Simulation summary

r2SCAN+rVV10 gives W4SSe7 [P3m1] a cell volume per atom of 20.6 Å³ per atom.

r2SCAN predicts that the titanium zirconium tantalum silicide TiZrTa2Si2 [I4mm, no. 107] has a cell volume per atom of 17.4 Å³ per atom.

r2SCAN predicts that ScPd2InGa2 [P-3m1] has a cell volume per atom of 17.3 Å³ per atom.

r2SCAN gives SrCuTeF [P4/nmm] (+1.2% uniaxial strain along [100]) a cell volume per atom of 20.8 Å³ per atom.

HSE06 gives the yttrium scandium aluminum nitride YSc2AlN4 [R-3m, no. 166] (under 6 GPa) a cell volume per atom of 11.0 Å³ per atom.

r2SCAN+rVV10 gives the Hf-Ni-Cu-Al compound HfNiCuAl [Imm2, no. 44] a cell volume per atom of 14.0 Å³ per atom.

PBEsol predicts that the lead cadmium tin telluride Pb2CdSnTe4 [R-3m, no. 166] has a cell volume per atom of 31.1 Å³ per atom.

vdW-DF2 predicts that the V-W-Al compound VWAl [Cmcm, no. 63] has a cell volume per atom of 15.4 Å³ per atom.

rMS-RPBEl predicts that the copper palladium phosphide CuPdP [F-43m, no. 216] has a cell volume per atom of 14.4 Å³ per atom.

r2SCAN+rVV10 predicts that the Zr-Co-Al compound Zr2Co3Al [R-3m, no. 166] has a cell volume per atom of 14.1 Å³ per atom.

LDA predicts that the Sc-Ni compound ScNi5 [F-43m, no. 216] has a cell volume per atom of 11.5 Å³ per atom. As measured, ScNi5 (P6/mmm) has a volume of 12.34 Å³/atom (diffraction).

PET-OMat-S (machine-learned potential) predicts that CoCu2Ba2O2S2 [I4/mmm, no. 139] (under 6 GPa) (remark: doubtful: it relaxed to a cell whose proportions differ from the given one's by over 8%) has a cell volume per atom of 16.5 Å³ per atom.

r2SCAN predicts that NbNiAl [F-43m] has a cell volume per atom of 15.8 Å³ per atom.

r2SCAN+D3(BJ)-ATM predicts that K2TeO4 [I-42m, no. 121] has a cell volume per atom of 25.6 Å³ per atom. As measured, K2TeO4 (Pnma) has a volume of 18.52 Å³/atom (diffraction).

HSE06+D3 gives AgNCO [Cmcm, no. 63] (under biaxial strain of -2% in the (100) plane) (remark: doubtful: it relaxed to a cell whose proportions differ from the given one's by over 8%) a cell volume per atom of 16.0 Å³ per atom.

optB88-vdW gives the W-Rh compound W4Rh [I4/m, no. 87] a cell volume per atom of 15.9 Å³ per atom.

r2SCAN+SOC gives the zirconium germanide Zr2Ge [P4/nmm, no. 129] a cell volume per atom of 20.2 Å³ per atom.

r2SCAN+rVV10 predicts that BiSc3SeTe5 [Cm, no. 8] (under biaxial strain of +2% in the (100) plane) has a cell volume per atom of 31.0 Å³ per atom.

r2SCAN gives Cs2InBr5 [P4/mmm] a cell volume per atom of 41.6 Å³ per atom.

SCAN+rVV10 predicts that Ba2NbSnO6 [Fm-3m] has a cell volume per atom of 14.8 Å³ per atom.

r2SCAN+rVV10 predicts that Ti3NbNi2 [Fmm2] has a cell volume per atom of 14.7 Å³ per atom.

PET-OMAD-S (machine-learned potential) gives SrMgCu2Zn2 [P-3m1] a cell volume per atom of 18.9 Å³ per atom.

LDA predicts that PdO2 [P-3m1] (remark: doubtful: it relaxed to a cell whose proportions differ from the given one's by over 8%) has a cell volume per atom of 10.7 Å³ per atom.

r2SCAN gives PbSi7C2Ge6 [Imm2, no. 44] (-0.8% [001] uniaxial strain) a cell volume per atom of 18.9 Å³ per atom.